Calculated properties

argutite (germanium(IV) oxide) by DFT-PBE → volume per atom 9.8 Å3/atom; vs measured: volume = 9.26 Å³/atom (diffraction)